First-principles data

With r2SCAN meta-GGA, we obtain for LaY3Co (space group C2/m) a shear modulus of 19.9 GPa, a Young's modulus of 51.8 GPa, a Poisson ratio of 0.30, a density of 5.20 g/cm³, a hydrostatic bulk modulus of 42.5 GPa and a universal anisotropy index of 0.34.
With r2SCAN meta-GGA, we obtain for CsCuC2 (space group P42/mmc) a shear modulus of 11.9 GPa, a Young's modulus of 31.6 GPa, a Poisson ratio of 0.32, a density of 3.27 g/cm³, a hydrostatic bulk modulus of 19.2 GPa and a universal anisotropy index of 33.
With r2SCAN meta-GGA, we obtain for PbTiO3 (space group P21/m) a shear modulus of 34.4 GPa, a Young's modulus of 84.9 GPa, a Poisson ratio of 0.23, a density of 6.59 g/cm³, a hydrostatic bulk modulus of 43.9 GPa and a universal anisotropy index of 2.6. As measured, PbTiO3 (P4mm) has a Young's modulus of 81 GPa (298 K) and a bulk modulus of 81.56 GPa. As measured, PbTiO3 (macedonite, tetragonal perovskite, P4mm) has a density of 7.82 g/cm³. As measured, PbTiO3 (perovskite, P4mm) has a Poisson's ratio of 0.2 (ceramic, approximate).
Calculations on TaNb4Ni4P4 (space group I4/m) with r2SCAN meta-GGA yield a shear modulus of 122 GPa, a Young's modulus of 310 GPa, a Poisson ratio of 0.28, a density of 8.76 g/cm³, a hydrostatic bulk modulus of 231 GPa and a universal anisotropy index of 0.05.
With r2SCAN meta-GGA, we obtain for SrRhAuGa2 (space group P4/nmm) a shear modulus of 32.8 GPa, a Young's modulus of 87.3 GPa, a Poisson ratio of 0.33, a density of 8.67 g/cm³, a hydrostatic bulk modulus of 85.7 GPa and a universal anisotropy index of 0.25.
With r2SCAN meta-GGA, we obtain for Mn2Ru(CN)6 (space group P-31m) a shear modulus of 29.1 GPa, a Young's modulus of 76.7 GPa, a Poisson ratio of 0.32, a density of 2.88 g/cm³, a hydrostatic bulk modulus of 65.7 GPa and a universal anisotropy index of 1.6.
With r2SCAN+rVV10, we obtain for Sb2O3 (space group C2/m) a shear modulus of 14.1 GPa, a Young's modulus of 36.3 GPa, a Poisson ratio of 0.29, a density of 5.59 g/cm³, a hydrostatic bulk modulus of 22.6 GPa and a universal anisotropy index of 11. Measurements on Sb2O3 (orthorhombic beta (valentinite), Pccn) find a bulk modulus of 40 GPa (powder, 300 K, synchrotron XRD in diamond anvil cell). Measurements on Sb2O3 (phase not stated) find a density of 5.75 g/cm³ (powder).
With r2SCAN+rVV10, we obtain for K3AsS4 (space group Pnma) a shear modulus of 11.4 GPa, a Young's modulus of 28.9 GPa, a Poisson ratio of 0.27, a density of 2.42 g/cm³, a hydrostatic bulk modulus of 20.6 GPa and a universal anisotropy index of 0.24.